First-principles data

S6SnTa3 (P63/mcm), +2% biaxial (11-20) strain at constant perpendicular cell length / SevenNet-0 (machine-learned potential) / energy relative to the unstrained cell 7.618 meV/atom / mean in-plane stress, positive in tension 2.669 GPa
chalcopyrite CdSnP2 (I-42d), on the lattice of CdSnAs2 / PET-OMat-S (machine-learned potential) / bulk modulus 27 GPa
LiZn (Pm-3m) / WC / density of states within about 0.2 eV of the Fermi level 0.311 states/eV per atom / mean Fermi velocity 10.52 10⁵ m/s / shear modulus (Hill average) 17.16 GPa / Young's modulus (Hill average) 44.87 GPa / elastic constant C11 41.03 GPa / elastic constant C12 37.66 GPa
Ga2LiPd (Fm-3m) / SevenNet-l3i5 (machine-learned potential) / volume 14.9 Å³/atom; vs experiment: volume = 13.87 Å³/atom (diffraction)